Computed values

In3GaSe4 in I-42m, no. 121
functional: MACE-MPA-0 (machine-learned potential)
volume: 28.3 Å³ per atom

Sr2ZrNbO6 in P4/mmm, no. 123, at 12 GPa
functional: PET-MAD-S 1.6 (machine-learned potential)
volume: 12.9 Å³ per atom

InGaAl2O6 in Cm, no. 8
functional: DFT (PBE)
volume: 11.4 Å³ per atom

Si5P6O25 in R-3, no. 148, +1.2% biaxial strain in the (0001) plane
functional: DFT (PBE)
volume: 12.7 Å³ per atom

hexagonal Ag2O in P-3m1
functional: PET-OMat-S (machine-learned potential)
volume: 14.7 Å³ per atom
observed: Ag2O (Pn-3m): volume 17.50 Å³/atom (diffraction)

ZnSnO3 in Pnma
functional: DFT (PBE)
volume: 11.5 Å³ per atom

Cu3Ag3Sn2 in Pm, no. 6
functional: DFT (PBEsol)
volume: 17.3 Å³ per atom

HfZrO4 in P2_1/c, no. 14
functional: r2SCAN meta-GGA
volume: 12.6 Å³ per atom

Al3P2As in Pmm2, no. 25
functional: r2SCAN meta-GGA
volume: 21.3 Å³ per atom

hcp Li in P63/mmc
functional: SevenNet-l3i5 (machine-learned potential)
volume: 20.1 Å³ per atom
observed: volume 21.34 Å³/atom (78 K, diffraction)

PtPb4 in Ccce
functional: DFT (PBE)
volume: 29.3 Å³ per atom
observed: PtPb4 (P4/nbm): volume 26.55 Å³/atom (diffraction)

Ba2Sb2O5 in P2_1/c, no. 14
functional: CHGNet 0.3.0 (machine-learned potential)
volume: 19.3 Å³ per atom